Simulation summary

crystal; space group; system; theory; remark; result; experiment
Ti2FeCu9; P4/mmm; -; PBEsol; -; E_f 0.15 eV per atom; -
MgYRh2Ge2; P-3m1; -; PBEsol; -; calculated band-gap energy 0.00 eV; -
Ca2RuCuO6; R3; -; MACE-MPA-0 (machine-learned potential); without LO-TO splitting; maximum zone-center phonon frequency (no LO-TO splitting) 594 cm^-1; -
Mn7S2Te5; R3m; on the lattice of Zn7S2Te5; r2SCAN; -; calculated band-gap energy 0.00 eV; -
MnCr2SiSe6; R3; -1% biaxial strain in the (0001) plane; LDA; -; "near-Fermi-level density of states (DOS, window half-width ≈ 0.2 eV) 0.365 states/eV per atom; near-E_F spin polarization 28.34 %; largest local spin magnetic moment μ_spin 4.165 μ_B"; -
YBO2Se; Cmc21; +1.2% uniaxial strain along [010]; PBEsol; -; calculated direct band gap 2.731 eV; -
Co3GaAl2; I4/mmm; I4/mmm order with 67% unlike pairs; PBEsol; -; "reflectance at 589 nm 47.89 %; real refractive index (589 nm) 2.662; extinction coefficient k at 589 nm 2.650; real refractive index (193 nm) 2.630; extinction coefficient k at 193 nm 2.403"; -
Br; C2/m; -; rVV10; -; V/N 32.1 Å3/atom; Br (Cmce): volume = 33.99 Å³/atom (250 K, diffraction)
Ag2TcF6; P-3m1; -; vdW-DF3-opt2; doubtful: the average over energy may be far from the value at the Fermi level itself, and can even change the other way; near-Fermi-level density of states (DOS, window half-width ≈ 0.2 eV) 1.611 states/eV per atom; -
SrCu4Sn2; I4/mcm; +2.4% biaxial strain in the (001) plane, other dimensions held; PBEsol; -; "near-Fermi-level density of states (DOS, window half-width ≈ 0.4 eV) 0.307 states/eV per atom; average in-plane stress (tensile positive) 3.862 GPa"; -
Ba2UCoO6; Fm-3m; -; PBEsol+U; -; net magnetic moment μ 0.30 μB per atom; -
UFeGa; P-62m; -; r2SCAN; doubtful; "near-Fermi-level density of states (DOS, window half-width ≈ 0.2 eV) 1.281 states/eV per atom; near-E_F spin polarization 48.81 %; largest local spin magnetic moment μ_spin 2.024 μ_B"; -